BaMn$_{2}$N$_{2}$ [#139] by r²SCAN → ρ$_{calc}$ 6.28 g/cm3, cohesive energy 4.28 eV per atom
KBaLaVO$_{5}$ [#85] by r²SCAN → formation energy per atom -2.85 eV per atom
Rb2MgSb4O12 [P-31m] by r²SCAN+rVV10 → magnetic moment 0.00 μB/atom
Cs$_{2}$LiScF$_{6}$ [#225] by r²SCAN → formation energy per atom -3.56 eV per atom
RbScVF6 [Imma] by r²SCAN+rVV10 → ρ$_{calc}$ 3.33 g/cm3, formation energy with respect to competing phases 52 meV atom⁻¹, cohesive energy 5.31 eV per atom
ThGeO$_{4}$ [#141], element: Th by PBEsol, harmonic → lowest zone-centre optic phonon wavenumber calculated with PBEsol (negative when imaginary) 102 cm⁻¹, PBEsol maximum zone-center phonon frequency without the nonanalytic term 803 cm⁻¹, lowest phonon frequency at cell-doubling q-points (PBEsol, negative if imaginary) 44 cm⁻¹, largest imaginary phonon frequency from PBEsol (shown as negative, 0 if none) 0 cm⁻¹, highest phonon frequency calculated with PBEsol 831 cm⁻¹, mean vibrational frequency calculated with the PBEsol functional 347 cm⁻¹
Li$_{13}$Sn$_{5}$ [#164] by r²SCAN → volume per atom 18.0 A^3/atom [experiment: volume = 18.20 Å³/atom (diffraction)]
Mn2Sn [P63/mmc] by r²SCAN → magnetic moment 0.00 μB/atom [experiment: saturation moment per atom = 0.9 μB]
ReCl4 [Pm-3m] by r²SCAN → ρ$_{calc}$ 5.19 g/cm3, cohesive energy 2.68 eV per atom, N(E$_{F}$) 0.83 per eV per atom
ZrTaRe2 [Fm-3m] by r²SCAN → formation energy per atom -0.38 eV per atom
LiScSi [#216] by r²SCAN → ρ$_{calc}$ 2.15 g/cm3, formation energy with respect to competing phases 161 meV atom⁻¹
La$_{3}$Au$_{3}$Bi$_{4}$ [#220] by HSE → calculated bandgap 0.76 eV
GdReN$_{3}$ [#194] by r²SCAN → ρ$_{calc}$ 9.75 g/cm3, formation energy with respect to competing phases 292 meV atom⁻¹, cohesive energy 5.76 eV per atom, N(E$_{F}$) 0.08 per eV per atom
TiO [P-62m] by GGA-PBE → volume per atom 10.4 A^3/atom [experiment: TiO (Fm-3m): volume = 9.11 Å³/atom (diffraction)]
Bi$_{2}$CuO$_{4}$Br [#12] by r²SCAN+rVV10 → volume per atom 16.4 A^3/atom
Tl$_{2}$BaSnTe$_{4}$ [#121] by a fit to the RPA's screening (on r²SCAN's bands) → range-separation parameter μ 1.15 Å⁻¹
CuMn$_{2}$Se$_{4}$ [#227] by r²SCAN → formation energy per atom -0.65 eV per atom
CsScSe$_{2}$ [#166] by r²SCAN+rVV10 → ρ$_{calc}$ 4.85 g/cm3, formation energy with respect to competing phases -28 meV atom⁻¹, cohesive energy 4.46 eV per atom
antifluorite Rh$_{2}$As by r²SCAN → ε$_{d}$ of occupied Rh states -2.62 eV
AgBa$_{2}$GaO$_{5}$ [#123] by r²SCAN → magnetic moment 0.00 μB/atom
Cs2CaS2 [R-3m] by r²SCAN+rVV10 → formation energy per atom -1.54 eV per atom
SrTeO3 [P21/c] by r²SCAN → volume per atom 17.2 A^3/atom [experiment: SrTeO3 (C2): volume = 17.89 Å³/atom (295 K, diffraction)]
RbLiAl2Se4 [Cc] by HSEsol → calculated bandgap 3.83 eV
BaCaCuHgO$_{4}$ [#99] by r²SCAN → maximum local moment m$_{max}$ 0.48 μ_B, spontaneous magnetization 0.00 T, energy advantage of parallel spin alignment over the best alternative arrangement -57 meV per magnetic atom
tetragonal BaCoS2 [P4/nmm], double counting: fixed, kelvin: 600 by PBEsol+DMFT at 600 K with a fixed double counting → magnetic-ion character at the poorer band edge in DMFT, set to 0 if gapless or if a wide band determines the gap 0.0 %
TlAuI2 [I-42m] by r²SCAN+rVV10 → magnetic moment 0.00 μB/atom
KLaTi$_{2}$O$_{6}$ [#123] by GGA-PBE → formation energy per atom -3.04 eV per atom
Sr2PdGe2O7 [C2/c], compare: mixture by RPBE → volume V from the Hammer–Hansen–Nørskov functional (RPBE) 17.09 A^3/atom, RPBE formation energy -1.833 eV per atom
SrMg2P2 [I4/mmm] by r²SCAN → ρ$_{calc}$ 2.90 g/cm3, formation energy with respect to competing phases 143 meV atom⁻¹, cohesive energy 3.41 eV per atom
CsTlAg$_{2}$Se$_{2}$ [#11] by r²SCAN+rVV10 → magnetic moment 0.00 μB/atom
BaReO$_{2}$N [#123], without spin polarization by r²SCAN → volume per atom 12.9 A^3/atom
ramsdellite TiO2 [Pnma] by GGA-PBE → volume per atom 11.8 A^3/atom [experiment: volume = 11.43 Å³/atom (diffraction)]